{"formula": "Cd₂HgSSe₂", "sg": "#156", "xc": "r2SCAN+SOC", "remark": "doubtful: the gap is so narrow that the bands may be inverted", "direction-averaged hole mass m_h (harmonic mean) [m_0]": 0.096}
{"formula": "CaWO4", "sg": "I41/amd", "case": "N substituting for O, 1 in 24", "xc": "HSE", "ΔE_sub [eV]": 5.32}
{"formula": "NTiV", "sg": "#156", "case": "(112̄0)-oriented surface, 5.8 Å film", "xc": "r²SCAN", "remark": "doubtful", "magnetic moment [Bohr magnetons per atom]": 0.32}
{"formula": "CHf₂N₃Zr₂", "sg": "#156", "xc": "GGA-PBEsol", "DOS within ~0.4 eV of E_F [states/eV per atom]": 0.258}
{"formula": "D019 InTi₃", "case": "substitutional zinc on the indium site (ZnIn), 1 in 6", "xc": "optPBE-vdW", "ΔE_sub [eV]": 0.27}
{"formula": "PtAg3", "sg": "C2/m", "case": "(010) surface, 4.2 Å film", "xc": "r²SCAN", "surface energy per unit area [J/m^2]": 1.33}
{"formula": "CeCu₂Mg", "sg": "#194", "case": "(101̄0)-oriented surface, 3.9 Å film", "xc": "r²SCAN", "DOS within ~0.2 eV of E_F [states/eV per atom]": 3.968}
{"formula": "HfTi2Si2", "sg": "P4/mbm", "case": "(101) surface, 9.0 Å film", "xc": "HSE", "work function φ [eV]": 3.65}
{"formula": "Ga3As2Sb", "sg": "P-4m2", "case": "neutral Sb-on-As antisite (site 3 of 3), 24-atom cell, from the pure elements", "xc": "SOGGA", "formation energy E_f [eV]": 0.51}
{"formula": "CaAl3Ge", "sg": "P1", "case": "As substituting for Ge, 20% As", "xc": "LDA", "DOS within ~0.4 eV of E_F [states/eV per atom]": 0.421}
{"formula": "Al₃In₄P₅Sb₂", "sg": "#8", "xc": "HSE", "calculated largest spacing between adjacent energy levels near the Fermi level [eV]": 1.208, "calculated energy of the lowest unoccupied state relative to the highest occupied state [eV]": 1.208}
{"formula": "Bi₄Mg₄Pd₅", "sg": "#160", "case": "substitutional indium on the magnesium site (InMg) (13-fold site), 25% In", "xc": "rev-vdW-DF2", "DOS within ~0.4 eV of E_F [states/eV per atom]": 0.338}
{"formula": "BaLaNiO₆Ru", "sg": "#82", "xc": "PBEsol+DMFT", "calculated energy gap [eV]": 1.27}
{"formula": "PbS₃Sn₂", "sg": "#164", "xc": "GGA-PBEsol", "average volume per atom [Å³ per atom]": 24.2}
{"formula": "AlGa2N3", "sg": "Cmc21", "case": "(100) surface, 9.5 Å film", "xc": "r²SCAN", "ionization potential [eV]": 6.11}
{"formula": "AlCaFGeO₄", "sg": "#15", "xc": "TASK", "calculated energy gap [eV]": 6.42}
{"formula": "RuIr", "sg": "I41/amd", "case": "(110) surface, 5.4 Å film", "xc": "r²SCAN", "work function φ [eV]": 4.84}
{"formula": "Np", "sg": "#62", "experiment": "volume = 19.22 Å³/atom (diffraction)", "xc": "PET-OMat-S (machine-learned potential)", "average volume per atom [Å³ per atom]": 18.5}
{"formula": "Ag₂CaLi₂P₂", "sg": "#166", "case": "(101̄1)-oriented surface, 3.6 Å film", "xc": "r²SCAN", "⟨d_NN⟩ [angstrom]": 2.453, "slab thickness between the outermost nuclei [angstrom]": 4.052, "minimum distance between any two atoms [angstrom]": 2.321}
{"formula": "Pb2CdSnTe4", "sg": "P4mm", "case": "(110) surface, 6.3 Å film", "xc": "r²SCAN", "surface energy per unit area [J/m^2]": 0.15}
{"formula": "Au₂Ba₈P", "sg": "#12", "xc": "r²SCAN", "DOS within ~0.4 eV of E_F [states/eV per atom]": 1.074}
{"formula": "B-Nb₂O₅", "sg": "#15", "case": "substitutional yttrium on the niobium site (YNb), 8.33% Y", "xc": "DSH", "calculated energy of the lowest unoccupied state relative to the highest occupied state [eV]": 3.319, "total spin moment per cell [μ_B]": 2, "highest spin magnetic moment among all atomic sites [μ_B]": 0.836}
{"formula": "CuFePd₂", "case": "thin film exposing the (100) face, about 8 Å thick ({110} on the underlying tetragonal axes), with Zn for the outermost Cu", "xc": "LDA", "work function φ [eV]": 4.72}
{"formula": "ordered Sc₀.₂In₀.₄Al₀.₂Ga₀.₂N", "sg": "#8", "xc": "GGA-PBEsol", "B_0 [GPa]": 157}